When Li2PbSnS2Se2 (space group C2) is calculated with vdW-DF2, the computed largest gap near EF is 1.858 eV and the computed energy separation between the highest filled and lowest empty states is 1.858 eV. When an As-on-O substitution (As_O) (site 4 of 4) in La2ZnO4 (space group P-1) (site fraction 1/16) is calculated with HSE06, the computed largest gap near EF is 1.587 eV, the computed energy separation between the highest filled and lowest empty states is 1.587 eV, the net spin magnetic moment per cell is 1 μ_B and the maximum local spin moment is 0.389 μ_B. We ran BEEF-vdW on the neutral Ga vacancy (V_Ga) in CsGaBr4 (space group Pnma) (24-atom simulation cell) and found that its computed largest gap near EF is 1.382 eV and its computed energy separation between the highest filled and lowest empty states is 0.541 eV. When the neutral Cu vacancy (V_Cu) in a sheet of Cu2SnCl6 (36-atom simulation cell) is calculated with LDA, the computed largest gap near EF is 1.104 eV and the computed energy separation between the highest filled and lowest empty states is 0.000 eV. We ran PBEsol on a Ge-on-Al substitution (Ge_Al) (site 2 of 2) in In2AlP3 (space group Pm) (site fraction 1/4) and found that its computed largest gap near EF is 0.379 eV and its computed energy separation between the highest filled and lowest empty states is 0.000 eV. We ran r²SCAN+SOC on Zn11CdS2Se10 (space group R3) (far pair) and found that its computed largest gap near EF is 1.697 eV and its computed energy separation between the highest filled and lowest empty states is 1.697 eV. We ran HSE06 on ZnCrAlS4 (space group Imma) and found that its computed largest gap near EF is 2.246 eV, its computed energy separation between the highest filled and lowest empty states is 2.246 eV and its maximum local spin moment is 2.955 μ_B. We ran HSE06 on Pt substituting for Ta in Ta2VO6 (space group P42/mnm) (1 in 8) (remark: not the ground state; doubtful: the moment doesn't fit the electron count, so bands are partly filled on this k-mesh) and found that its computed largest gap near EF is 0.620 eV, its computed energy separation between the highest filled and lowest empty states is 0.000 eV, its net spin magnetic moment per cell is 10 μ_B and its maximum local spin moment is 2.263 μ_B. We ran HSE06 on kesterite Cu2ZnSnS4 and found that its computed largest gap near EF is 1.348 eV and its computed energy separation between the highest filled and lowest empty states is 1.348 eV. When Al5P4As (space group Cm) is calculated with PBEsol+D3(BJ), the computed largest gap near EF is 1.361 eV and the computed energy separation between the highest filled and lowest empty states is 1.361 eV. We ran HSE03 on Se substituting for I in Sr4AuN2I (space group R-3m) (1 in 4) and found that its computed largest gap near EF is 1.070 eV, its computed energy separation between the highest filled and lowest empty states is 0.000 eV, its net spin magnetic moment per cell is 1 μ_B and its maximum local spin moment is 0.303 μ_B. When a Zr-on-Ca substitution (Zr_Ca) in K2NiF4-type Ca2SiO4 (site fraction 1/10) is calculated with RS-DDH, the computed largest gap near EF is 4.475 eV and the computed energy separation between the highest filled and lowest empty states is 2.451 eV. When a Pt-on-Ti substitution (Pt_Ti) in TiRuO3 (space group P2_1/m) (site fraction 1/8) is calculated with HSE06 (remark: doubtful), the computed largest gap near EF is 1.273 eV. When Ca substituting for Ba in Ba6HfO8 (space group Fm-3m) (1 in 12) is calculated with HSE06, the computed largest gap near EF is 3.810 eV and the computed energy separation between the highest filled and lowest empty states is 3.810 eV. We ran r²SCAN+D3(BJ) on Bi2STeCl2 (space group P3m1) and found that its computed largest gap near EF is 1.266 eV and its computed energy separation between the highest filled and lowest empty states is 1.266 eV. We ran HSE06 on an Ag-on-Cu substitution (Ag_Cu) (site 1 of 2) in kesterite Cu2ZnGeS4 (space group I-4) (site fraction 1/8) and found that its computed largest gap near EF is 1.938 eV and its computed energy separation between the highest filled and lowest empty states is 1.938 eV. Experiment gives undoped Cu2ZnGeS4 (I-4) a band gap of 2.25 eV (single crystal, spectroscopic ellipsometry at room temperature).